{"compound": "USeS", "space_group": "P4/nmm", "experiment": "USeS (Pnma): saturation moment per atom = 0.5 μB (magnetisation)", "method": "r2SCAN", "largest site-resolved magnetic moment [μ_B]": 1.91, "magnetization [T]": 0.00, "energy change from FM to the most stable non-FM ordering [meV per magnetic atom]": -2.7}
{"compound": "NaMnGe", "space_group": "P63/mmc, No. 194", "method": "r2SCAN", "volume per atom [Å^3/atom]": 18.4}
{"compound": "LaSm2Nb3O12", "space_group": "I41/amd, No. 141", "system": "temperature: 1200", "method": "PET-OMat corrected by r2SCAN", "difference between the highest and lowest linear thermal expansion coefficients along the crystallographic axes over 300–1200 K, from molecular dynamics with a DFT-corrected machine-learning potential [×10⁻⁶ K⁻¹]": 13.4, "magnitude of the mean linear thermal expansion coefficient from 300 to 1200 K [×10⁻⁶ K⁻¹]": 4.9}
{"compound": "Cs2HgAs2", "space_group": "Pbcn, No. 60", "method": "HSEsol", "calculated minimum direct band gap [eV]": 1.44, "calculated E_g^SOC [eV]": 1.46, "calculated density [g/cm^3]": 4.75, "energy above the convex hull of competing phases [meV per atom]": 70}